{"compound": "K3Zn2F7", "space_group": "I4/mmm", "method": "r2SCAN+D3(BJ)-ATM", "static relative permittivity": 7.3}
{"compound": "tetragonal MgYScNi2", "space_group": "No. 119", "system": "keeping the MgYScPt2 lattice", "method": "hybrid DFT (HSE06)", "frequency of the lowest Γ-point optical mode (negative values denote imaginary frequencies) [cm^-1]": 48.10}
{"compound": "tetragonal SnAuAgIn", "space_group": "No. 119", "method": "AM05", "ΔHf [eV/atom]": -0.02}
{"compound": "orthorhombic MoVB4", "space_group": "No. 71", "method": "PET-OMat-S (machine-learned potential)", "ΔHf [eV/atom]": -0.51}
{"compound": "VWAl", "space_group": "I4mm", "method": "DFT (PBEsol)", "Debye temperature derived from elastic moduli [K]": 421.4}
{"compound": "orthorhombic aluminum thiophosphate (AlPS4)", "space_group": "No. 23", "method": "rev-vdW-DF2", "computed electronic band gap [eV]": 2.16}
{"compound": "tetragonal NaCdPS4", "space_group": "No. 82", "method": "DFT (r2SCAN)", "remark": "without LO-TO splitting", "maximum zone-center phonon frequency (no LO-TO splitting) [cm^-1]": 544}
{"compound": "tetragonal Hf2MoPt", "space_group": "No. 123", "method": "rev-vdW-DF2", "atomic volume [Å³/atom]": 18.0}
{"compound": "trigonal CsScCdF6", "space_group": "No. 149", "method": "r2SCAN+SOC", "atomic volume [Å³/atom]": 20.4}
{"compound": "zinc-blende CdSe", "space_group": "F-43m", "system": "-1.5% uniaxial strain along [110]", "method": "hybrid DFT (HSE06)", "computed electronic band gap [eV]": 1.43, "expt.": "unstrained CdSe (zincblende, F-43m): band gap 1.7 eV (300 K)"}
{"compound": "Ga4AlInN4SbP", "space_group": "Cm", "method": "PET-OMat-S (machine-learned potential)", "atomic volume [Å³/atom]": 15.8}
{"compound": "cubic ordered LiCl0.75Br0.25", "space_group": "No. 221", "method": "hybrid DFT (HSE06)", "frequency of the lowest Γ-point optical mode (negative values denote imaginary frequencies) [cm^-1]": 95.54}
{"compound": "hexagonal Sc2Ni2GeSi", "space_group": "No. 187", "method": "DFT (r2SCAN)", "frequency of the lowest Γ-point optical mode (negative values denote imaginary frequencies) [cm^-1]": -90.97}
{"compound": "orthorhombic MgHg2Se3", "space_group": "No. 36", "method": "PET-OMAD-S (machine-learned potential)", "Debye temperature derived from elastic moduli [K]": 150.7}
{"compound": "chalcostibite copper antimony disulfide", "system": "(001) in-plane biaxial strain of -1%", "method": "DFT (r2SCAN)", "computed electronic band gap [eV]": 1.05, "expt.": "CuSbS2 (Pnma): optical gap 1.5 eV (surface oxidised to antimony oxide, optical measurements)"}
{"compound": "GaAlSeS", "space_group": "P3m1", "system": "-2% biaxial strain in the (0001) plane", "method": "evGW0@r2SCAN", "computed electronic band gap [eV]": 2.51}
{"compound": "cubic HfNbCr4", "space_group": "No. 216", "method": "MACE-MPA-0 (machine-learned potential)", "ΔHf [eV/atom]": -0.10}
{"compound": "trigonal BaIrPdO6", "space_group": "No. 149", "system": "(0001) in-plane biaxial strain of -1.6%", "method": "MS1", "net spin moment [μ_B/atom]": 0.33}
{"compound": "YRuO3", "space_group": "Pnma", "method": "DFT (PBEsol)", "atomic volume [Å³/atom]": 11.2}
{"compound": "monoclinic LaGaSe2", "space_group": "No. 4", "system": "(001) in-plane biaxial strain of +3%", "method": "B1WC", "computed Eg (direct) [eV]": 1.545}
{"compound": "hexagonal WCo5", "space_group": "No. 189", "method": "EAM (force field)", "atomic volume [Å³/atom]": 11.9}
{"compound": "rhombohedral lanthanum orthoferrite", "system": "at 7.5 GPa", "method": "HISS", "net spin moment [μ_B/atom]": 1.00, "expt.": "LaFeO3 (orthorhombic perovskite, Pnma) at ambient pressure: saturation moment per atom 0.0088 μB (single crystal, in a saturating field, weak ferromagnetic moment of canted antiferromagnet, bulk)"}
{"compound": "hexagonal RuIr3", "space_group": "No. 187", "method": "SevenNet-0 (machine-learned potential)", "atomic volume [Å³/atom]": 14.4}
{"compound": "SnSi6C", "space_group": "Pm", "system": "-0.75% biaxial strain in the (100) plane", "method": "r2SCAN+rVV10", "atomic volume [Å³/atom]": 18.2}
{"compound": "orthorhombic zirconium germanate (ZrGeO4)", "space_group": "No. 65", "system": "(001) in-plane biaxial strain of -1.5%", "method": "hybrid DFT (HSE06)", "computed electronic band gap [eV]": 3.14}
{"compound": "tetragonal NaCa2SbO", "space_group": "No. 123", "method": "DFT-LDA", "atomic volume [Å³/atom]": 20.0}
{"compound": "trigonal Nb2WMoC4", "space_group": "No. 156", "method": "DFT (PBEsol)", "single-crystal elastic constant C33 [GPa]": 822.4, "single-crystal elastic constant C44 [GPa]": 144.3, "polycrystalline Poisson's ratio ν (Hill average)": 0.273, "longitudinal wave velocity of the polycrystalline aggregate [km/s]": 7.588, "polycrystalline transverse sound velocity [km/s]": 4.239, "Debye temperature derived from elastic moduli [K]": 636.7}
{"compound": "tetragonal Ca2AgAu3In2", "space_group": "No. 115", "method": "hybrid DFT (HSE06)", "D(E) averaged from about 0.4 eV below to about 0.4 eV above EF [states/eV per atom]": 0.327, "alloy formation enthalpy from the Fm-3m parent compounds CaAg2In and CaAu2In [meV atom⁻¹]": -4.267}
{"compound": "trigonal Hf2TiSnC4", "space_group": "No. 156", "method": "optB88-vdW", "atomic volume [Å³/atom]": 15.2}
{"compound": "tetragonal ErRh2PtB", "space_group": "No. 123", "method": "DFT (PBEsol)", "ΔHf [eV/atom]": -0.78}
{"compound": "trigonal tellurium (Te)", "space_group": "No. 152", "method": "DFT-LDA", "remark": "doubtful: it relaxed to a cell whose proportions differ from the given one's by over 8%", "atomic volume [Å³/atom]": 32.2, "expt.": "volume 33.94 Å³/atom (diffraction)"}
{"compound": "orthorhombic platinum digermanide (PtGe2)", "space_group": "No. 58", "method": "DFT (PBEsol)", "atomic volume [Å³/atom]": 17.4, "expt.": "volume 17.39 Å³/atom (diffraction)"}